1. CoAuPb4 [I422]: GGA-PBEsol volume 23.3 Å³ per atom
2. HgZnS2 [P63mc]: GGA-PBE volume 23.4 Å³ per atom
3. tetragonal silver(I) iodide [P4/nmm, tetragonal]: GFN1-xTB (tight binding) (remark: doubtful: it relaxed to a cell whose proportions differ from the given one's by over 8%) volume 31.4 Å³ per atom [expt.: AgI (P6mm): volume = 34.45 Å³/atom (diffraction)]
4. α-gallium(III) oxide: PET-OMAD-S (machine-learned potential) volume 9.7 Å³ per atom [expt.: Ga2O3 (C2/m): volume = 10.44 Å³/atom (273 K, diffraction)]
5. TaNbO₄ [Cmmm, orthorhombic]: GGA-PBE volume 12.0 Å³ per atom
6. fcc gold: SevenNet-0 (machine-learned potential) volume 18.1 Å³ per atom [expt.: volume = 16.96 Å³/atom (diffraction)]
7. Pt2LiAg3H4 [C2]: GGA-PBE volume 11.8 Å³ per atom
8. Ir2PtCoSi4 [Pm]: SevenNet-l3i5 (machine-learned potential) volume 14.1 Å³ per atom